PBEsol gives BeCd3Se2Te2 (space group Cmm2) a formation energy of -0.45 eV/atom. HSE06+D3 gives SeOF2 (space group P21/m) (at 1 GPa) (remark: without LO-TO splitting) a highest zone-center phonon of 1050 cm-1. TM gives TiNbMoP₃ (space group R3, #146) a density of states within about 0.2 eV of the Fermi level of 0.186 states/eV per atom. GW (G0W0@LDA) gives corundum-type In₂S₃ (+1.5% [0001]/[11̄00] shear strain) a computed band gap of 1.18 eV. In the lab, unstrained In2S3 (β, I41/amd) shows a band gap of 2.1 eV (indirect). r2SCAN predicts that TiRhCuGa (space group F4̄3m, #216) (biaxially strained by +2.4% in the (111) plane, cell otherwise fixed) has a lowest optical phonon at the zone centre (negative if imaginary) of 87.40 cm⁻¹. r²SCAN+D3(BJ) predicts that Na₂GeN₂ (space group I4/mmm, #139) has a computed band gap of 0.82 eV. PBEsol gives Ti₆TaMoGe₄ (space group C2/m, #12) a volume of 15.4 Å³/atom. r2SCAN predicts that CuAgZnSnS4 (space group I-4) has a highest zone-centre vibration of the computed cell of 329.9 cm⁻¹ and an energy of mixing from Cu2ZnSnS4 and Ag2ZnSnS4 in the I-4 structure of 11.57 meV/atom. optB86b-vdW gives Ga3AlNAs3 (space group Pm) (+0.5% biaxial strain in the (001) plane) an energy relative to the unstrained cell of 0.464 meV/atom and a mean in-plane stress, positive in tension of 0.836 GPa. GFN1-xTB (tight binding) predicts that rock-salt InAs (space group Fm-3m) (+1% biaxial strain in the (001) plane) has a volume of 19.9 Å³/atom. When unstrained InAs (F-43m) is measured, the volume is 27.79 Å³/atom (diffraction). HSE12 predicts that V₂Ru₃Zn (space group P4/mmm, #123) has a shear modulus (Hill average) of 137.0 GPa, a Young's modulus (Hill average) of 348.2 GPa, an elastic constant C11 of 458.7 GPa, an elastic constant C12 of 196.6 GPa, an elastic constant C13 of 153.2 GPa and an elastic constant C33 of 376.1 GPa. optPBE-vdW predicts that Hf2Ir (space group I4/mmm) has a density of states within about 0.2 eV of the Fermi level of 0.665 states/eV per atom and a mean Fermi velocity of 3.963 10⁵ m/s. HSE12s+SOC predicts that VZn2Ga (space group P4/mmm) has a density of states within about 0.2 eV of the Fermi level of 0.257 states/eV per atom and a mean Fermi velocity of 5.332 10⁵ m/s. r2SCAN gives Hf₂S (space group P6₃/mmc, #194) a shear modulus (Hill average) of 84.53 GPa, a Young's modulus (Hill average) of 211.9 GPa, an elastic constant C11 of 222.4 GPa, an elastic constant C12 of 90.92 GPa, an elastic constant C13 of 93.69 GPa and an elastic constant C33 of 297.4 GPa. r2SCAN gives ordered Mg₀.₅Zn₀.₅Se (space group P3m1, #156) (under uniaxial strain of -1% in the [0001] direction) an energy relative to the unstrained cell of 0.663 meV/atom and a uniaxial stress, positive in tension of -0.795 GPa. HSE06 gives Rh₂ZnGe (space group P4/mmm, #123) a lowest optical phonon at the zone centre (negative if imaginary) of 90.95 cm⁻¹. PET-OMat-S (machine-learned potential) gives B2PSb (space group C2/m) a formation energy of 0.88 eV/atom. PET-MAD-S 1.6+D3(BJ) (machine-learned potential) gives ordered In₀.₅Ga₀.₅Br₃ (space group C2, #5) a shear modulus (Hill average) of 10.03 GPa, a Young's modulus (Hill average) of 25.22 GPa and a Poisson's ratio (Hill average) of 0.258. PBEsol gives LuFeNO (space group P4/mmm, #123) a density of states within about 0.2 eV of the Fermi level of 0.651 states/eV per atom, a mean Fermi velocity of 2.605 10⁵ m/s, a spin polarisation near the Fermi level of -71.27 %, a shear modulus (Hill average) of 106.1 GPa, a Young's modulus (Hill average) of 264.7 GPa and an elastic constant C11 of 280.0 GPa. MACE-MPA-0 (machine-learned potential) gives Ni2AgGe (space group P4/mmm) a formation energy of 0.01 eV/atom. r2SCAN gives Na2MgCl4 (space group Cmmm) a computed smallest direct gap of 6.095 eV. BEEF-vdW gives Pb2CdSe2Te (space group P3m1) an elastic constant C13 of 33.44 GPa, an elastic constant C33 of 64.16 GPa, an elastic constant C44 of 17.91 GPa, a Poisson's ratio (Hill average) of 0.336, a longitudinal speed of sound in a polycrystal of 2.960 km/s and a transverse speed of sound in a polycrystal of 1.470 km/s. r2SCAN gives CoFe₃Cu (space group P2/m, #10) a magnetic moment of 2.05 μB/atom. r²SCAN+D3(BJ) gives ordered BaTe₀.₇₅Se₀.₂₅ (space group Pm3̄m, #221) a lowest optical phonon at the zone centre (negative if imaginary) of 43.33 cm⁻¹, a mean electronic relative permittivity of 5.236, a long-wavelength refractive index (mean over directions) of 2.288 and a birefringence (extraordinary less ordinary index) of 0.000. r2SCAN gives NaCdIrH₆ (space group F4̄3m, #216) (remark: without LO-TO splitting) a highest zone-center phonon of 2140 cm-1. HSE06 predicts that PtZnC₄N₄ (space group P4₂/mcm, #132) has a computed band gap of 5.51 eV. N12 gives LiAgHgSiSe₃Te (space group P1, #1) an electron effective mass of 0.13 m_e. r2SCAN predicts that InGeGaTe₃ (space group I4mm, #107) (+2% biaxial strain parallel to (100)) (remark: doubtful: the average over energy may be far from the value at the Fermi level itself, and can even change the other way) has a density of states within about 0.2 eV of the Fermi level of 0.337 states/eV per atom. PBEsol gives Y₃AlN₄ (space group R3̄m, #166) a volume of 12.8 Å³/atom. r2SCAN predicts that double perovskite Ba2ScTaO6 (space group Fm-3m) has a Poisson's ratio (Hill average) of 0.240, a longitudinal speed of sound in a polycrystal of 6.529 km/s, a transverse speed of sound in a polycrystal of 3.817 km/s and an elastic Debye temperature of 522.6 K. optPBE-vdW gives MgScNi (space group I4mm, #107) a bulk modulus of 63 GPa. PBEsol gives Ta₂O₅ (space group Pmmn, #59) (under uniaxial strain of +3% in the [010] direction) an energy relative to the unstrained cell of 9.211 meV/atom and a uniaxial stress, positive in tension of 7.155 GPa.